LAK gives LiNbO3-type TiMnO3 a magnetic moment of 0.00 μB/atom.
PET-OMAD-S (machine-learned potential) predicts that trigonal Ti2CoPd2Si4 in P-3m1, trigonal (uniaxial [11-20] strain of +0.8%) has an energy relative to the unstrained cell of 0.328 meV/atom and a uniaxial stress, positive in tension of 1.000 GPa.
MACE-MPA-0 (machine-learned potential) gives orthorhombic silver aluminium selenide in Amm2, orthorhombic a volume of 25.4 Å³/atom. Experiment gives AgAlSe2 (I-42d) a volume of 23.83 Å³/atom (diffraction).
r²SCAN gives monoclinic BaSr2CdTe4 in P2/m, monoclinic a volume of 37.3 Å³/atom.
GGA-PBEsol gives tetragonal chromium phosphide in I4_1md, tetragonal (keeping the VP lattice) a magnetic moment of 0.23 μB/atom.
PBEsol+DMFT predicts that cubic WCo3 in Pm-3n, cubic has a largest lasting moment of a d shell in the paramagnet of 0.545 μB, a largest instantaneous moment of a d shell of 1.508 μB and a mass enhancement of the quasiparticles of 2.008.
SevenNet-l3i5 (machine-learned potential) predicts that a 2D sheet of TiSSe (uniaxially strained in-plane by +4%, normal to a shortest lattice vector, remaining dimensions unchanged) has a lowest optical phonon at the zone centre (negative if imaginary) of 96.99 cm⁻¹.
r²SCAN predicts that orthorhombic PdPb4 in Ccce, orthorhombic (remark: doubtful) has a density of states within about 0.2 eV of the Fermi level of 0.383 states/eV per atom.
r²SCAN predicts that rhombohedral Ti3NiS6 in R-3, rhombohedral (+1.6% equibiaxial strain in (0001)) has a volume of 17.3 Å³/atom. Measurements on unstrained Ti3NiS6 (R-3) find a volume of 16.95 Å³/atom (diffraction).
r²SCAN gives MgCd3O4 in Cmmm (Immm order) a volume of 12.2 Å³/atom.
PET-OMat-S (machine-learned potential) gives trigonal ordered In0.5Al0.5Sb in P3m1, trigonal a volume of 33.3 Å³/atom.
r2SCAN+rVV10 predicts that C6Cl4Se6Ru2 in C2/m (at 2 GPa) has an electron effective mass of 0.75 m_e.
r²SCAN predicts that orthorhombic Co4Al3Ni in Immm, orthorhombic (keeping the Co4Pt3Ni lattice) has a density of states within about 0.2 eV of the Fermi level of 0.420 states/eV per atom, a spin polarisation near the Fermi level of -24.45 % and a largest spin moment on one atom of 1.673 μB.
LDA gives IrCoCu2Al6 in P3m1 a density of states within about 0.2 eV of the Fermi level of 0.257 states/eV per atom.
LDA gives MnPd9Au2 in P4/mmm a theoretical band gap of 0.00 eV.
MACE-MPA-0 (machine-learned potential) predicts that tetragonal Co2PdNi4 in I4mm, tetragonal has a bulk modulus of 207 GPa.
HSE06+D3(BJ) gives C5H5Br3GaN in P21/c a volume of 16.1 Å³/atom. As measured, C5H5Br3GaN (P21/c) has a volume of 16.45 Å³/atom (123 K, diffraction).
r²SCAN gives AlB2-type titanium diboride in P6/mmm, hexagonal (uniaxial [11-20] strain of +2.4%) a volume of 8.7 Å³/atom. In experiments on unstrained TiB2 (P6/mmm), the volume is 8.55 Å³/atom (diffraction).
HSE predicts that cubic Mg2In6N in Fm-3m, cubic (remark: doubtful) has a density of states within about 0.2 eV of the Fermi level of 0.262 states/eV per atom.
PET-OMAD-S (machine-learned potential) gives orthorhombic Ba2CdAs2 in Ibam, orthorhombic a volume of 31.8 Å³/atom. In the lab, Ba2CdAs2 (Cmc21) shows a volume of 32.18 Å³/atom (150 K, diffraction).
HSE predicts that rhombohedral NaYbO2 in R-3m, rhombohedral has a volume of 13.1 Å³/atom.
r2SCAN+D4 gives monoclinic C18H8N4O2 in C2/m, monoclinic (pressure: 6 GPa) (remark: doubtful) an electron effective mass of 1.44 m_e.
r²SCAN gives monoclinic ordered HfSe0.75S0.25 in C2, monoclinic a shear modulus (Hill average) of 86.95 GPa, a Young's modulus (Hill average) of 216.8 GPa, a Poisson's ratio (Hill average) of 0.246, a longitudinal speed of sound in a polycrystal of 4.880 km/s, a transverse speed of sound in a polycrystal of 2.830 km/s and an elastic Debye temperature of 351.7 K.
HSE12 predicts that orthorhombic MgTiAu4 in Cmmm, orthorhombic has a lowest optical phonon at the zone centre (negative if imaginary) of 35.01 cm⁻¹.